Computed values

1. AuAg7InSn (Pm), under uniaxial strain of +0.8% in the [001] direction: SevenNet-0 (machine-learned potential) volume 19.5 Å3/atom
2. GaAl4BN6 (P3m1): hybrid DFT (HSE06) computed minimum direct energy gap 4.774 eV
3. Sc2InGaN4 (P21/m), -0.8% biaxial strain in the (001) plane: DFT (PBEsol) longest In bond length in the first coordination shell 2.312 Å, perpendicular strain ε⊥ along the (001) normal 0.407 %
4. Al4Se3Te3 (P2/m): PBE+D3(BJ) ΔEf -0.52 eV/atom
5. HfSiC2 (P63mc), at 5 GPa: HSE06@PBE computed electronic band gap 1.75 eV
6. Hg2PF (R3m): PBE+D3(BJ) N(E) within ~0.2 eV of EF 0.214 states/eV per atom, average band velocity magnitude at EF 5.247 10⁵ m/s
7. Ba2ZrPbO6 (Fm-3m), (111) biaxial strain, ε = +1%: DFT (PBE) volume 16.2 Å3/atom
8. Hf2ZrVO8 (Cmmm), -2.4% biaxial strain in the (001) plane: PBEsol+U computed electronic band gap 1.50 eV
9. LiCuIn2Se4 (I-4), (001) biaxial strain, ε = -1.5%: MS2 average electron effective mass 0.11 m₀
10. ScIn2P2As (P-6m2), at 1.5 GPa: PBE+D3(BJ) relative volume change -4.282 %
11. h-boron nitride, +2% [1-100] uniaxial strain, lateral dimensions fixed: rev-vdW-DF2 lowest zone-center optical phonon frequency (negative if imaginary) 35.74 cm^-1
12. CuAu-I ordered GaInAs2 (P-4m2), (001) biaxial strain, ε = +0.5%: DFT-LDA strain-induced change in total energy 0.364 meV per atom, direction-averaged in-plane stress σip (positive for tension) 0.467 GPa
13. Li2MgPb (P63/mmc), (10-10) biaxial strain, ε = +1.2%: SevenNet-0 (machine-learned potential) volume 22.9 Å3/atom [lab value: unstrained Li2MgPb (Fm-3m): volume 19.49 Å³/atom (diffraction)]
14. hexagonal-diamond germanium (P63/mmc): DFT (PBEsol) (remark: doubtful) elastic tensor component C44 37.83 GPa, ν (Hill average) 0.216, empirical Vickers hardness estimate 7.158 GPa, vL (polycrystal) 4.989 km s⁻¹, transverse elastic wave velocity in the polycrystal 3.003 km s⁻¹, Debye characteristic temperature from elastic data 348.0 K [lab value: Ge (Fd-3m): Poisson's ratio 0.279, longitudinal speed of sound 5400 m/s (low frequency), transverse speed of sound 3.26 km/s; Ge (diamond type, Fd-3m): Debye temperature 360 K; Ge (diamond, Fd-3m): Knoop hardness 800 kgf/mm² (298 K)]
15. VPtNi (Pmmm), +1.5% biaxial strain in the (001) plane: DFT-LDA N(E) within ~0.2 eV of EF 0.852 states/eV per atom
16. TaAs (I41md), -0.75% biaxial strain in the (001) plane: DFT (PBE) computed electronic band gap 0.00 eV
17. ScTeCl, two-dimensional crystal, uniaxial strain εxx = +1%, x ∥ shortest lattice vector: PW91 computed electronic band gap 2.02 eV
18. CoAgCu (Imm2): SevenNet-0 (machine-learned potential) (remark: without LO-TO splitting) highest-frequency Γ mode without LO–TO splitting 205 cm^-1
19. HfZr3Se8 (P1): DFT (PBE) hole effective mass (harmonic mean over directions) 0.339 m₀
20. TiWGe (P-62m), at 3 GPa: DFT (PBEsol) volume 15.2 Å3/atom
21. InAlO3 (R3c): RPBE (remark: doubtful) hole effective mass (harmonic mean over directions) 2.897 m₀
22. antifluorite rubidium selenide (Fm-3m): DFT (PBEsol) volume 42.0 Å3/atom [lab value: volume 42.97 Å³/atom (diffraction)]
23. marcasite-type RuSb2 (Pnnm): DFT (r2SCAN) volume 21.5 Å3/atom [lab value: volume 21.05 Å³/atom (diffraction)]
24. GdScO3 (gadolinium scandate) (Pnma): SevenNet-0 (machine-learned potential) volume 12.8 Å3/atom [lab value: volume 12.47 Å³/atom (diffraction)]